Q: What does WC give for an Ir dopant on a Ta site (Ir_{Ta}) in Li₇TaO₆ (lithium tantalum oxide) [#146] (1 out of 4)?
A: The calculated widest gap near the Fermi level is 2.542 eV and the calculated gap between filled and empty levels is 0.000 eV.

Q: What does HSE give for a Cl dopant on a F site (Cl_{F}) in cubic Rb₂TiF₆ [#225] (1 out of 24)?
A: The calculated widest gap near the Fermi level is 5.455 eV and the calculated gap between filled and empty levels is 5.455 eV.

Task: estimate the r²SCANh result for TlIn₅S₆ (thallium indium sulfide) [#11].
Answer: calculated widest gap near the Fermi level 1.840 eV and calculated gap between filled and empty levels 1.840 eV

Task: estimate the LDA result for a Pb dopant on a Bi site (Pb_{Bi}) in Li₂AgBiCl₆ (lithium silver bismuth chloride) [#146] (1 out of 4).
Answer: calculated widest gap near the Fermi level 2.677 eV and calculated gap between filled and empty levels 0.000 eV

Q: What does HISS give for a Si dopant on a Sn site (Si_{Sn}) in Zn₂Sn₂AsSb₃ [#5] (1 out of 8) (remark: doubtful: the k-points may have missed a band edge, or a crossing of bands)?
A: The calculated widest gap near the Fermi level is 0.918 eV and the calculated gap between filled and empty levels is 0.918 eV.

Q: What does HSE give for a neutral missing Te atom (v_{Te}) (site 1 of 2) in Mg₃Cd₃S₄Te₂ [#6] (48 atoms/cell)?
A: The calculated widest gap near the Fermi level is 2.006 eV and the calculated gap between filled and empty levels is 2.006 eV.

Q: What does r²SCAN give for an As dopant on a N site (As_{N}) in MoN₂ (molybdenum nitride) [#187] (1 out of 36)?
A: The calculated widest gap near the Fermi level is 0.974 eV and the calculated gap between filled and empty levels is 0.974 eV.

Task: estimate the HSE result for SrVZnF₆ (strontium vanadium zinc fluoride) [#149].
Answer: calculated widest gap near the Fermi level 2.850 eV, calculated gap between filled and empty levels 2.850 eV and largest spin moment on one atom 2.445 μB

Q: What does B3LYP give for a Mn dopant on a Sn site (Mn_{Sn}) in chalcopyrite ZnSnAs₂ [#122] (1 out of 10) (remark: doubtful)?
A: The calculated widest gap near the Fermi level is 0.608 eV.
Experimentally, undoped ZnSnAs2 (I-42d) has a band gap of 0.73 eV.

Task: estimate the GGA-PBEsol result for a Se dopant on an O site (Se_{O}) in a sheet of Ge₂O₃ (1 out of 18).
Answer: calculated widest gap near the Fermi level 3.021 eV and calculated gap between filled and empty levels 3.021 eV

Q: What does HSE give for a neutral Cd vacancy (site 5 of 6) in Cd6SSe3Te2 [Pm] (24-atom cell)?
A: The calculated widest gap near the Fermi level is 1.317 eV and the calculated gap between filled and empty levels is 0.000 eV.

Q: What does r²SCAN give for Na2LaBiTe4 [P2/m]?
A: The calculated widest gap near the Fermi level is 1.607 eV and the calculated gap between filled and empty levels is 1.607 eV.

Task: estimate the DD-r²SCANH result for a neutral missing O atom (v_{O}) (site 4 of 4) in Sn₆GeO₈ [#186] (30 atoms/cell).
Answer: calculated widest gap near the Fermi level 3.027 eV and calculated gap between filled and empty levels 3.027 eV

Task: estimate the r²SCAN+D3(BJ) result for a neutral F vacancy in Sr2Cu2SSeF2 [P4mm] (32-atom cell).
Answer: calculated widest gap near the Fermi level 0.638 eV and calculated gap between filled and empty levels 0.398 eV

Task: estimate the DD-r²SCANH result for a S dopant on a Se site (S_{Se}) in skippenite (Bi₂Se₂Te) [#166] (1 out of 14).
Answer: calculated widest gap near the Fermi level 1.293 eV and calculated gap between filled and empty levels 1.293 eV
In experiments on undoped Bi2Se2Te (alloy, R-3m), the band gap is 0.25 eV (ARPES at 10-80 K).

Task: estimate the HSE result for a neutral O interstitial (Oᵢ) in Cd₄Zn₂S₃Te₃ [#156] (36 atoms/cell).
Answer: calculated widest gap near the Fermi level 1.393 eV and calculated gap between filled and empty levels 1.393 eV